orthorhombic IrSi: calculated and measured properties

Thermal expansion at 300 K
- calculated, PBEsol: 10.77 10⁻⁶/K
- experiment: 9.69 10⁻⁶/K (powder, 298 to 1373 K, high-temperature X-ray diffraction)

Volume
- calculated, PBE0: 13.87 Å³/atom
- calculated, rVV10: 14.81 Å³/atom
- calculated, PET-OMat-S (machine-learned potential): 14.53 Å³/atom
- calculated, r2SCAN+rVV10: 14.02 Å³/atom
- calculated, TM: 13.88 Å³/atom
- calculated, revPBE+D3: 13.7 Å³/atom
- calculated, optB88-vdW: 14.66 Å³/atom
- calculated, PBE: 14.39 Å³/atom
- calculated, r2SCAN: 14.13 Å³/atom
- calculated, r2SCAN+D3: 13.93 Å³/atom
- calculated, PBEsol: 14 Å³/atom
- calculated, HSE06: 13.89 Å³/atom
- calculated, vdW-DF-cx: 14.13 Å³/atom
- calculated, SCAN: 13.92 Å³/atom
- experiment: 13.99 Å³/atom (diffraction)

Formation energy
- calculated, HSE06: -0.854 eV/atom
- calculated, MACE-MPA-0 (a learned potential that was trained on PBE), at its own relaxed structure and not DFT's: -0.706 eV/atom
- calculated, RPBE: -0.664 eV/atom
- calculated, the learned potential PET-MAD (at r2SCAN's structures), by a learned potential: -0.731 eV/atom
- calculated, PBE+D3: -0.74 eV/atom
- calculated, PBE: -0.684 eV/atom
- calculated, r2SCAN+rVV10: -0.721 eV/atom
- calculated, PET-OMat-S (machine-learned potential): -0.692 eV/atom
- calculated, HSEsol: -0.881 eV/atom
- calculated, PBE0: -0.881 eV/atom
- calculated, LDA: -0.731 eV/atom
- calculated, PBEsol: -0.729 eV/atom
- calculated, r2SCAN-L: -0.612 eV/atom
- calculated, PET-OMat (a learned potential that was trained on PBE), at its own relaxed structure and not DFT's: -0.692 eV/atom
- experiment: -133.89 kJ/mol, or -0.69383 eV/atom (formation enthalpy)
- experiment: -127.6 kJ/mol, or -0.6612 eV/atom (formation enthalpy, powder, high-temperature mixing calorimetry)

Density
- calculated, r2SCAN: 12.95 g/cm³
- calculated, revTPSS: 13.21 g/cm³
- calculated, PBE: 12.71 g/cm³
- calculated, LDA: 13.14 g/cm³
- calculated, PBEsol: 13.07 g/cm³
- calculated, r2SCAN+rVV10: 13.05 g/cm³
- experiment: 13.065 g/cm³ (X-ray)
- experiment: 13.067 g/cm³ (MnP type, X-ray density)
- experiment: 13.1 g/cm³